DFT results

| compound | symmetry | case | lab value | functional | remark | result |
|---|---|---|---|---|---|---|
| tetragonal MnAgTl2Te4 | I-42m, tetragonal | - | - | PBEsol+DMFT | - | largest paramagnetic-state d-shell local moment at long times 3.974 Bohr magnetons; largest instantaneous d-shell moment m_inst 4.057 Bohr magnetons |
| tetragonal Cs2ZnCdAs2 | P-4m2, tetragonal | - | - | r2SCAN | doubtful: the gap is so narrow that the bands may be inverted | reciprocal of the direction-averaged inverse hole effective mass 0.463 m_0 |
| tetragonal HfZrPt12In2 | I4/mmm, tetragonal | - | - | r2SCAN+D3(BJ)-ATM | - | volume 16.1 Å3/atom |
| tetragonal Sr2Mg5Si3 | P4mm, tetragonal | - | - | r2SCAN+D4 | - | formation energy from the elements -0.32 eV per atom |
| C3H3FN2O3 | P21/m | - | - | HSE12+SOC | - | calculated electronic band gap 5.10 eV |
| MgTiN2 | R-3m | - | - | mTASK | - | reciprocal of the direction-averaged inverse hole effective mass 0.387 m_0 |
| tetragonal YSn2 | I4_1/amd, tetragonal | - | - | r2SCAN+SOC | - | calculated electronic band gap 0.00 eV |
| Mg2Y3 | P4/mmm | at 4.5 GPa | - | optPBE-vdW | - | volume 25.9 Å3/atom |
| GaCl3 | P-1 | at 8 GPa | - | HSE06+D3 | - | lowest photon energy hν with α ≥ 10 μm⁻¹ 6.016 eV; 589 nm reflectivity 10.37 %; optical constant n at 589 nm 1.950; imaginary part of the refractive index at 589 nm 0.000; optical constant n at 193 nm 2.461; imaginary part of the refractive index at 193 nm 0.370 |
| B8 MgTe | - | - | MgTe (P63mc): volume = 33.00 Å³/atom (diffraction) | PBEsol | - | volume 25.8 Å3/atom |
| Al4SnSiTe2 | I-4 | - | - | rev-vdW-DF2 | - | calculated direct band gap 0.975 eV |
| orthorhombic TaNb2Si6 | I2_12_12_1, orthorhombic | I212121 chemical order, 67% hetero-pairs | - | PET-MAD-S 1.6 (machine-learned potential) | - | S-wave velocity of the polycrystalline material 4.581 km/s; elastic Debye temperature θD 616.2 K |
| hexagonal LaAgGa | P6_3/mmc, hexagonal | - | - | HISS | - | volume 24.5 Å3/atom |
| hexagonal W3N | P6_322, hexagonal | pressure: 3 GPa | - | r2SCAN | - | volume 13.2 Å3/atom |
| Ni3AgCu2Al2 | Pmmm | on the lattice of Pt3AgCu2Al2 | - | r2SCAN | - | mean nearest-neighbour (NN) spacing 2.607 Å; average Ni-site bond length (12 nearest neighbors) 2.693 Å |
| orthorhombic BaSrTi2O6 | Pmm2, orthorhombic | - | - | PBEsol | - | volume 12.2 Å3/atom |
| rhombohedral YAgSeTe | R-3m, rhombohedral | - | - | r2SCAN | doubtful: it includes the strain energy of another functional's geometry | formation energy from the elements -1.24 eV per atom |
| triclinic C10H8Cl2CuI2N2 | P-1, triclinic | under uniaxial strain of +0.5% in the [100] direction | - | optB88-vdW | doubtful | me* 2.96 m_0 |
| tetragonal Ba6MgHg | I4/mmm, tetragonal | - | - | MS-B86bl | - | density of states within about 0.2 eV of the Fermi energy 1.272 states/eV per atom |
| orthorhombic Ti3MoSi4 | Pmmm, orthorhombic | under biaxial strain of +3% in the (001) plane | - | SOGGA | - | density of states within about 0.2 eV of the Fermi energy 0.617 states/eV per atom; strain energy 13.39 meV atom⁻¹; half-trace of the in-plane stress tensor (compression negative) 5.234 GPa |
| orthorhombic Hf2BAs | Cmcm, orthorhombic | - | - | PET-OMAD-S (machine-learned potential) | - | bulk modulus K 132 GPa |
| C3H12BN | R3m | - | - | HSE06+D3(BJ) | doubtful | reciprocal of the direction-averaged inverse hole effective mass 3.307 m_0 |
| monoclinic TiTa2VS8 | P2/m, monoclinic | - | - | r2SCAN+D3(BJ) | - | bulk modulus K 45 GPa |
| cubic Sr3MnO | Pm-3m, cubic | - | - | r2SCAN+rVV10 | - | formation energy from the elements -1.03 eV per atom |